ordered Hf₀.₇₅Zr₀.₂₅O₂ (P4̄m2, No. 115), -1.5% (100) biaxial strain, out-of-plane dimension fixed; mBJ; theoretical lowest direct band-gap energy E_dir 5.434 eV
Ge₂O₆SiZr (Pmm2, No. 25); GGA-PBEsol; electron effective mass 0.38 m₀
alpha-sodium disulfide, +0.8% biaxial strain parallel to (0001); GGA-PBEsol; direction-averaged hole mass m_h (harmonic mean) 1.050 m₀
4H-SiC (P63mc), +1.5% biaxial strain in the (0001) plane; DFT-LDA; cell volume per atom 10 Å³/atom; vs observed: unstrained SiC (27-layer polytype, R3m): volume = 10.34 Å³/atom (diffraction)
titanium niobium nitride (TiNb₆N₇) (R3̄m, No. 166); GGA-PBE; average DOS within approximately ±0.4 eV of the Fermi level 0.465 states/eV per atom
ordered Sn₀.₅Si₀.₅O₂ (I4₁md, No. 109); DFT-LDA; lowest optical-branch frequency at the BZ center (negative for an imaginary mode) 147.7 cm⁻¹; ⟨ε_∞⟩ 3.939; direction-averaged n(0) 1.985; double refraction (n_e − n_o) 0.082
LiOH (P4/nmm), -1% biaxial strain in the (001) plane; PBE+D3(BJ); electron effective mass 0.68 m₀
As₂BaO₈V₂ (R3̄, No. 148); r2SCAN meta-GGA; magnetic moment 0.0 μB/atom